Calculations on Ag2Al (Cmcm) with HSE yield a density of states within about 0.2 eV of the Fermi level of 0.243 states/eV per atom.
With BEEF-vdW, we obtain for Na5Ge2 (R-3m) a volume of 24.8 Å³/atom.
Calculations on NbRh4Al5 (P4/mmm) (on the lattice of NbNi4Al5) with GGA-PBEsol yield a calculated band gap of 0.00 eV.
With PET-OMAD-S (machine-learned potential), we obtain for ordered Na0.5Li0.5BeAs (P-3m1) (remark: without LO-TO splitting) a highest zone-center phonon frequency of 591 cm-1.
With r²SCAN, we obtain for zinc-blende CdS (+1% biaxial strain in the (111) plane) (remark: without LO-TO splitting) a highest zone-center phonon frequency of 225 cm-1. Measurements on CdS (F-43m) find a highest zone-centre phonon of 246 cm⁻¹ (film, 4.1 nm, 100 K, in situ resonant Raman).
Calculations on NaGeP (R3m) with GGA-PBEsol yield a long-wavelength refractive index (mean over directions) of 3.258.
With GGA-PBEsol, we obtain for HfMoSi (P-62m) a formation energy of -0.68 eV/atom.
With DFT-LDA, we obtain for rock-salt TiN (Fm-3m) (+0.5% biaxial strain in the (001) plane) a resistivity times mean free path, ρλ (in the basal plane) of 5.952 10⁻¹⁶ Ω m², a resistivity times mean free path, ρλ (along c) of 5.862 10⁻¹⁶ Ω m², an energy relative to the unstrained cell of 1.003 meV/atom and a mean in-plane stress, positive in tension of 3.811 GPa.
Calculations on HfRuCoGa (F-43m) with OFR2 yield a density of states within about 0.2 eV of the Fermi level of 0.121 states/eV per atom.
Calculations on IrRhCu2 (P4mm) with r²SCAN yield a density of states within about 0.2 eV of the Fermi level of 0.788 states/eV per atom, a mean Fermi velocity of 3.265 10⁵ m/s, a Drude plasma energy (mean over directions) of 4.802 eV, a Drude plasma energy (in the basal plane) of 4.863 eV, a Drude plasma energy (along c) of 4.678 eV and a resistivity times mean free path, ρλ (mean over directions) of 9.645 10⁻¹⁶ Ω m².
Calculations on Sc2InAlN4 (P4mm) with MN12-SX yield a calculated band gap of 1.36 eV.
Calculations on Cs2GeCl5Br (I4mm) (+0.8% uniaxial strain along [110]) with PET-OMat-S (machine-learned potential) yield a volume of 34.1 Å³/atom.